## LaOBr (lanthanum oxide bromide) (P4/nmm, tetragonal)
HSE06+D3 results
mean atomic volume: 21 Å³ per atom
measured: volume 21.31 Å³/atom (diffraction)

## CuFeSi (Cmcm, orthorhombic)
PBEsol results
magnetic moment: 0.0 Bohr magnetons per atom

## O4SeTe (Pmm2, orthorhombic)
rev-vdW-DF2 results
calculated energy gap: 1.6 eV

## ZnAc2O4 (I4/mmm), -1% biaxial strain in the (001) plane
HSE06 results
calculated direct gap E_g,dir: 4.341 eV
E(ε) − E(0): 2.530 meV/atom
average in-plane stress (σ_xx + σ_yy)/2 (tensile > 0): -2.627 GPa

## ordered Mg0.4Zn0.6S0.4Se0.6 (Imm2, orthorhombic), (010) plane strained biaxially by +1%
DD-r²SCANH+SOC results
calculated direct gap E_g,dir: 3.463 eV

## pyrochlore lanthanum stannate, -3% uniaxial strain parallel to [001]
PBEsol results
CBM effective mass: 0.35 m_e

## Ga6InN7 (R3m, rhombohedral)
PET-OMAD-S+D3(BJ) (machine-learned potential) results
enthalpy of formation: -0.6 eV/atom

## V3InGa2O9 (P21)
PBE+U results
maximum atom-resolved spin moment: 1.930 μB